Calculated properties

crystal	symmetry	system	observed	theory	result
tetragonal ordered Mg0.5Zn0.5Te	P-4m2	+3% biaxial strain in the (001) plane	-	DFT-PBEsol	cell parameter a 4.533 Å; lattice parameter c 6.088 Å; ρ 4.579 g/cm^3; mean nearest-neighbor separation 2.704 Å; min. Zn–1NN distance 2.676 Å; first-shell Zn bond distance (max.) 2.676 Å
monoclinic NiP2	-	-	a = 6.374, b = 5.616, c = 5.629 Å (single crystal, 100 K, single-crystal X-ray diffraction, on the paper's own axes), density = 4.576 g/cm³ (x-ray)	DFT-PBE	cell parameter a 6.494 Å; b-axis lattice constant 5.608 Å; lattice parameter c 5.628 Å; ρ 4.487 g/cm^3; mean nearest-neighbor separation 2.206 Å; cell angle beta (conventional cell) 119.4 °
TiN	-	-	a = 4.25 Å (B1), density = 5.39 g/cm³ (cubic, 298 K, from lattice constants)	DFT-PBEsol	cell parameter a 4.210 Å; ρ 5.506 g/cm^3; mean nearest-neighbor separation 2.105 Å; min. N–1NN distance 2.105 Å; first-shell N bond distance (max.) 2.105 Å
trigonal ordered In0.5Al0.5Sb	P3m1	+2% uniaxial strain along [11-20]	-	DFT-r2SCAN	cell parameter a 4.486 Å; lattice parameter c 7.379 Å; ρ 4.910 g/cm^3; mean nearest-neighbor separation 2.720 Å; min. In–1NN distance 2.797 Å; first-shell In bond distance (max.) 2.842 Å